pyrochlore iridate Nd2Ir2O7: calculated and measured properties

Lattice constant a
- calculated, DFT (PBE): 10.41 Å
- measured: 10.375 Å (pyrochlore, polycrystal, X-ray refinement)
- measured: 10.368 Å (cubic pyrochlore, 300 K, powder neutron diffraction)

Band gap
- calculated, DFT (PBE): 0.00 eV
- measured: 0.04 eV (pyrochlore, 5 K, optical conductivity)